{"compound": "MgAuSn", "space_group": "F4̄3m", "system": "lattice fixed to that of MgCuSn", "method": "DFT (PBE)", "density of electronic states g(E) within roughly 0.2 eV on either side of the Fermi level [states/eV per atom]": 0.319, "average vF [10⁵ m/s]": 10.61, "G_VRH [GPa]": 32.10, "Hill Young's modulus EH [GPa]": 88.58, "elastic stiffness constant C11 [GPa]": 158.3, "elastic stiffness constant C12 [GPa]": 104.9}
{"compound": "NbTa₂Al₆", "space_group": "C222", "method": "r2SCAN meta-GGA", "atomic volume [Å^3/atom]": 16.6}
{"compound": "TiVO₄", "space_group": "Cm", "system": "-1.2% (010) biaxial strain", "method": "DFT (PBE)", "atomic volume [Å^3/atom]": 11.7}
{"compound": "Fe₅Co₆Pt", "space_group": "Pmmm", "method": "PET-OMat-S (machine-learned potential)", "G_VRH [GPa]": 75.98, "Hill Young's modulus EH [GPa]": 200.6, "ν_VRH": 0.320, "vL (polycrystal) [km s⁻¹]": 5.439, "aggregate shear-wave velocity VS [km s⁻¹]": 2.797, "ΘD (elastic) [K]": 409.7}
{"compound": "beta-quartz SiO₂", "system": "+2% (0001) biaxial strain", "method": "PET-OMAD-S (machine-learned potential)", "atomic volume [Å^3/atom]": 14.1, "experimental value": "unstrained SiO2 (P6222): volume = 13.23 Å³/atom (diffraction)"}
{"compound": "HfS3", "space_group": "P21/m", "system": "+4.5% biaxial strain in the (001) plane, other dimensions held", "method": "DFT-LDA", "remark": "doubtful", "hole effective mass mh* harmonically averaged over directions [mₑ]": 0.837}
{"compound": "Pd", "method": "AM05", "elastic stiffness constant C44 [GPa]": 81.26, "ν_VRH": 0.377, "vL (polycrystal) [km s⁻¹]": 4.810, "aggregate shear-wave velocity VS [km s⁻¹]": 2.138, "ΘD (elastic) [K]": 294.2, "experimental value": "C44 = 71 GPa (single crystal), Poisson's ratio = 0.39 (polycrystal, 295 K), longitudinal speed of sound = 4540 m/s (fcc, 293 K), transverse speed of sound = 1900 m/s, or 1.9 km/s (fcc), Debye temperature = 275 K"}
{"compound": "h-BN", "system": "external pressure of 6 GPa", "method": "DFT-LDA", "theoretical bandgap energy [eV]": 2.55, "experimental value": "BN (hexagonal, P63/mmc) at ambient pressure: band gap = 6.4 eV (approximate)"}
{"compound": "Ag₂Li₄BiSb", "space_group": "P4/nmm", "system": "+1% uniaxial strain parallel to [100]", "method": "WC", "theoretical bandgap energy [eV]": 0.00}
{"compound": "TiMoCo₄", "space_group": "F4̄3m", "method": "LAK", "remark": "doubtful: it includes the strain energy of another functional's geometry", "E_form [eV per atom]": 0.34}
{"compound": "SnGe₂SiO₈", "space_group": "P3", "system": "external pressure of 10 GPa", "method": "HSE06@PBE", "theoretical bandgap energy [eV]": 5.01}
{"compound": "InAlN2", "space_group": "Pmn21", "system": "+3% biaxial strain in the (001) plane, other dimensions held", "method": "PBE+D3(BJ)", "theoretical smallest direct gap [eV]": 0.884, "experimental value": "Al0.5In0.5N (alloy, wurtzite, P63mc): optical gap = 2.56 eV (film, sputtered on sapphire, degenerate n-type 10^20-10^21 cm-3, Burstein-Moss shifted)"}
{"compound": "delta-NbN", "method": "r2SCAN meta-GGA", "E_form [eV per atom]": -1.15, "experimental value": "NbN (phase not stated): formation enthalpy = -59 kcal/mol (298 K)"}
{"compound": "rock-salt MgS", "system": "external pressure of 5 GPa", "method": "GW (G0W0@PBE)", "theoretical smallest direct gap [eV]": 5.545}
{"compound": "Ge₂SbInSe₅", "space_group": "P3m1", "method": "HSE06 hybrid DFT", "theoretical smallest direct gap [eV]": 0.171}
{"compound": "hcp Co", "system": "biaxially strained by -4.5% in the (0001) plane, cell otherwise fixed", "method": "DFT (PBE)", "average nearest-neighbour interatomic distance [Å]": 2.376, "shortest Co–neighbor distance in the first coordination shell [Å]": 2.376, "distance from cobalt to the furthest atom in its first coordination sphere [Å]": 2.435}